Simulation summary

Nb2 O10 Ta1 V1 (space group Pm), +2.4% uniaxial strain along [010] by HSE06 => calculated minimum direct band gap 2.982 eV
Li7 Sn2 (space group Cmmm), +1.5% uniaxial strain along [010] by LDA+SOC => average DOS within approximately ±0.4 eV of the Fermi level 0.164 states/eV per atom
Hf1 S3, two-dimensional crystal, +1.6% biaxial strain in its plane by r2SCAN => E_vac − E_VBM 6.27 eV
In1 P1 Pt2 Y1 (space group P4/nmm), at 15 GPa by PBEsol => a 4.211 Å, c-axis length 9.851 Å, crystal density 11.88 g cm⁻³, average nearest-neighbor distance 2.557 Å, d_min(Pt–first shell) 2.292 Å, longest center-to-vertex distance in the Pt coordination polyhedron 2.588 Å
C6 Mn21 Sc2 (space group Fm-3m) by PBE => V/N 10.2 A^3/atom
Ru3IrO8 (space group C2/m), -0.75% biaxial strain in the (001) plane by r2SCAN => V/N 10.5 A^3/atom
Hf1 Se8 Ti1 Zr2 (space group P2/m) by r2SCAN+D3(BJ) => V/N 24.5 A^3/atom
Ag1 Al1 Cu2 Li4 (space group R-3m) by rev-vdW-DF2 => average DOS within approximately ±0.2 eV of the Fermi level 0.353 states/eV per atom
Cs1 F6 Rb1 Sn1 (space group P3m1), -1% biaxial strain in the (10-10) plane by PBEsol => CBM effective mass 0.66 m₀
Nb2 Se6 Zn1 (space group P42/mnm), at 4 GPa by PBE => average DOS within approximately ±0.4 eV of the Fermi level 0.476 states/eV per atom
O2 Ti1 (space group P42/nmc), on the lattice of ZrO2 by PBE => wavenumber of the lowest-lying optical phonon at the Brillouin zone centre (negative if imaginary) -177.4 cm⁻¹, average high-frequency dielectric constant 8.889, long-wavelength index of refraction (isotropic average) 2.981; vs observed: unstrained O2 Ti1 (anatase, I41/amd): refractive index = 2.6 (at 589 nm, single value); unstrained O2 Ti1 (rutile, P42/mnm): electronic permittivity = 7.37 (weighted mean over directions)
fct FePt, +1% biaxial strain in the (001) plane by PW91 => average DOS within approximately ±0.2 eV of the Fermi level 0.632 states/eV per atom, average electron speed at the Fermi level 5.207 10⁵ m/s, spin polarization near the Fermi level -32.98 %, largest local spin magnetic moment μ_spin 2.877 Bohr magnetons; vs observed: FePt (P4/mmm): ordered moment = 2.8 μB (for Fe, by neutron diffraction, on a bulk sample)
cinnabar HgTe, +0.75% biaxial strain in the (0001) plane by PBEsol => wavenumber of the lowest-lying optical phonon at the Brillouin zone centre (negative if imaginary) 21.54 cm⁻¹
Cl2 Mg1 (space group Pnnm) by PBEsol => crystal density 2.478 g cm⁻³, average nearest-neighbor distance 2.476 Å, a 5.750 Å, unit-cell edge length b 6.023 Å, c-axis length 3.684 Å, mean bond length between the Mg site and its 6 nearest neighbours 2.497 Å; vs observed: Cl2 Mg1 (R-3m): density = 2.316 g/cm³ (293 K)
Al4P2AsSb (space group Pmm2), +1.5% uniaxial strain along [100] by PBE+D3(BJ)+SOC => calculated minimum direct band gap 0.740 eV
K1 Nb1 O3 (space group R-3) by r2SCAN => calculated minimum direct band gap 4.412 eV
Hg1 Se2 Te2 Zn3 (space group Pmm2), -1% biaxial strain in the (001) plane by r2SCAN => V/N 27.0 A^3/atom
alpha-B, -1.6% biaxial strain in the (10-10) plane by PBEsol => V/N 7.0 A^3/atom; vs observed: unstrained B (R-3m): volume = 7.32 Å³/atom (diffraction)
Mo2 S3 Se1 (space group P21/m), +1.2% biaxial strain in the (001) plane by HSE06@PBE => calculated minimum direct band gap 1.847 eV
Au1 In3 Pd4 (space group P-6m2) by LDA (remark: doubtful) => average DOS within approximately ±0.2 eV of the Fermi level 0.596 states/eV per atom
Cd1 Pb3 Se4 (space group C2/m) by PET-MAD-S 1.6 (machine-learned potential) => V/N 27.8 A^3/atom
SrZnRuO4 (space group I4mm) by revPBE => average DOS within approximately ±0.2 eV of the Fermi level 0.494 states/eV per atom
ReFe2Si (space group Fm-3m) by SevenNet-0 (machine-learned potential) (remark: without LO-TO splitting) => top zone-centre optical mode 233 cm⁻¹
O1 S1 Ta1 (space group Cmmm) by PBE => wavenumber of the lowest-lying optical phonon at the Brillouin zone centre (negative if imaginary) 87.74 cm⁻¹
Ir1 Pt3 Si4 (space group Pm) by LDA => ΔHf -0.77 eV per atom
Mg1 O4 Si1 Zn1 (space group I212121), +3% shear strain between [010] and [100] by PBEsol => CBM effective mass 0.37 m₀
WSbI (space group P-6m2) by rev-vdW-DF2 => DOS(EF) 0.899 states/eV per atom
Au1 Ge1 Lu1 (space group P63mc), -1% uniaxial strain along [0001] by MACE-MPA-0 (machine-learned potential) => V/N 20.1 A^3/atom; vs observed: unstrained Au1 Ge1 Lu1 (P63mc): volume = 19.68 Å³/atom (diffraction)
AlNbO4 (space group Imm2) by PBEsol (remark: doubtful) => directional harmonic mean hole mass ⟨1/mh*⟩⁻¹ 1.579 m₀
trigonal Te, +3% shear strain between [1-100] and [0001] by PBE+D3(BJ) => wavenumber of the lowest-lying optical phonon at the Brillouin zone centre (negative if imaginary) 80.33 cm⁻¹
O9 Te2 V2 (space group Fdd2) by PBE+U => a 6.978 Å, unit-cell edge length b 28.98 Å, c-axis length 7.244 Å; vs observed: a = 6.794, b = 28.01, c = 7.218 Å (diffraction, on the paper's own axes)
Ga3PAs2 (space group P3m1), +0.75% biaxial strain in the (0001) plane by GFN1-xTB (tight binding) (remark: without LO-TO splitting) => top zone-centre optical mode 311 cm⁻¹